{"formula": "GaSc5N6", "sg": "P2/m", "xc": "SevenNet-l3i5+D3(BJ) (machine-learned potential)", "shear modulus (Hill average) [GPa]": 127.6, "Young's modulus (Hill average) [GPa]": 318.3}
{"formula": "HgPb3Te4", "sg": "R-3m", "xc": "GFN1-xTB (tight binding)", "shear modulus (Hill average) [GPa]": 40.48, "Young's modulus (Hill average) [GPa]": 105.3, "elastic constant C11 [GPa]": 140.6, "elastic constant C12 [GPa]": 43.93, "elastic constant C13 [GPa]": 77.67, "elastic constant C33 [GPa]": 112.2}
{"formula": "Ca2Li2PAs", "sg": "Pmm2", "xc": "PET-MAD-S 1.6 (machine-learned potential)", "shear modulus (Hill average) [GPa]": 30.68, "Young's modulus (Hill average) [GPa]": 75.52, "Poisson's ratio (Hill average)": 0.231, "longitudinal speed of sound in a polycrystal [km/s]": 5.710, "transverse speed of sound in a polycrystal [km/s]": 3.379, "elastic Debye temperature [K]": 406.6}
{"formula": "WZ indium monoarsenide", "xc": "GFN1-xTB (tight binding)", "shear modulus (Hill average) [GPa]": 14.68, "Young's modulus (Hill average) [GPa]": 40.33, "elastic constant C11 [GPa]": 73.50, "elastic constant C12 [GPa]": 44.44, "elastic constant C13 [GPa]": 37.88, "elastic constant C33 [GPa]": 90.97, "measured": "InAs (F-43m): Young's modulus 76 GPa (polycrystal); InAs (zincblende, F-43m): shear modulus 31.4 GPa (isotropic polycrystal average)"}
{"formula": "CoCa2O2Cl2", "sg": "I4/mmm", "xc": "MACE-MPA-0 (machine-learned potential)", "shear modulus (Hill average) [GPa]": 29.02, "Young's modulus (Hill average) [GPa]": 74.10, "elastic constant C11 [GPa]": 127.1, "elastic constant C12 [GPa]": 67.95, "elastic constant C13 [GPa]": 35.31, "elastic constant C33 [GPa]": 48.41}
{"formula": "Ru2LaLiO6", "sg": "P4/mmm", "xc": "SevenNet-l3i5 (machine-learned potential)", "shear modulus (Hill average) [GPa]": 30.40, "Young's modulus (Hill average) [GPa]": 86.02, "elastic constant C11 [GPa]": 255.7, "elastic constant C12 [GPa]": 100.2, "elastic constant C13 [GPa]": 142.4, "elastic constant C33 [GPa]": 231.6}
{"formula": "HfTa2Nb3C6", "sg": "Cm", "xc": "PET-MAD-S 1.6 (machine-learned potential)", "shear modulus (Hill average) [GPa]": 154.2, "Young's modulus (Hill average) [GPa]": 383.5, "Poisson's ratio (Hill average)": 0.244, "longitudinal speed of sound in a polycrystal [km/s]": 6.478, "transverse speed of sound in a polycrystal [km/s]": 3.772, "elastic Debye temperature [K]": 553.9}
{"formula": "AlIn2P2As", "sg": "Cm", "xc": "PET-MAD-S 1.6+D3(BJ) (machine-learned potential)", "shear modulus (Hill average) [GPa]": 34.04, "Young's modulus (Hill average) [GPa]": 87.48, "Poisson's ratio (Hill average)": 0.285, "Vickers hardness (empirical estimate) [GPa]": 5.140, "longitudinal speed of sound in a polycrystal [km/s]": 5.026, "transverse speed of sound in a polycrystal [km/s]": 2.756}
{"formula": "MoSeTe", "sg": "R3m", "xc": "PET-OMat-S+D3(BJ) (machine-learned potential)", "shear modulus (Hill average) [GPa]": 37.72, "Young's modulus (Hill average) [GPa]": 91.76, "elastic constant C11 [GPa]": 161.8, "elastic constant C12 [GPa]": 37.29, "elastic constant C13 [GPa]": 15.93, "elastic constant C33 [GPa]": 69.98}
{"formula": "ordered Sn0.5Si0.5O2", "sg": "Cmmm", "xc": "DFT-PBEsol", "shear modulus (Hill average) [GPa]": 128.8, "Young's modulus (Hill average) [GPa]": 328.0}
{"formula": "chalcopyrite silver gallium disulfide", "xc": "DFT-PBEsol", "shear modulus (Hill average) [GPa]": 21.90, "Young's modulus (Hill average) [GPa]": 59.69, "elastic constant C11 [GPa]": 94.18, "elastic constant C12 [GPa]": 65.12, "elastic constant C13 [GPa]": 62.64, "measured": "shear modulus 19 GPa, Young's modulus 52 GPa, C11 86.5 GPa (chalcopyrite), C12 56 GPa (average of published measurements), C13 59.2 GPa (chalcopyrite, Brillouin scattering)"}
{"formula": "ordered Mg0.5Zn0.5O", "sg": "Cmmm", "case": "started as Cmmm (form 1)", "xc": "DFT-PBE", "shear modulus (Hill average) [GPa]": 35.89, "Young's modulus (Hill average) [GPa]": 97.40}
{"formula": "SnSi7", "sg": "I-42m", "xc": "GFN1-xTB (tight binding)", "shear modulus (Hill average) [GPa]": 40.44, "Young's modulus (Hill average) [GPa]": 104.9, "elastic constant C11 [GPa]": 125.6, "elastic constant C12 [GPa]": 67.03, "elastic constant C13 [GPa]": 66.13, "elastic constant C33 [GPa]": 125.1}
{"formula": "VFeBa2O6", "sg": "P4/mmm", "xc": "CHGNet 0.3.0 (machine-learned potential)", "shear modulus (Hill average) [GPa]": 61.56, "Young's modulus (Hill average) [GPa]": 159.1, "elastic constant C11 [GPa]": 210.2, "elastic constant C12 [GPa]": 101.1, "elastic constant C13 [GPa]": 89.32, "elastic constant C33 [GPa]": 176.9}
{"formula": "BiSbSe2Te", "sg": "R3m", "xc": "PET-OMAD-S+D3(BJ) (machine-learned potential)", "shear modulus (Hill average) [GPa]": 30.16, "Young's modulus (Hill average) [GPa]": 76.36, "elastic constant C11 [GPa]": 91.56, "elastic constant C12 [GPa]": 31.97, "elastic constant C13 [GPa]": 40.32, "elastic constant C33 [GPa]": 80.67}
{"formula": "Al2In2PAs3", "sg": "Pmm2", "xc": "DFT-PBEsol", "shear modulus (Hill average) [GPa]": 33.62, "Young's modulus (Hill average) [GPa]": 86.34, "Poisson's ratio (Hill average)": 0.284, "Vickers hardness (empirical estimate) [GPa]": 5.076, "longitudinal speed of sound in a polycrystal [km/s]": 4.960}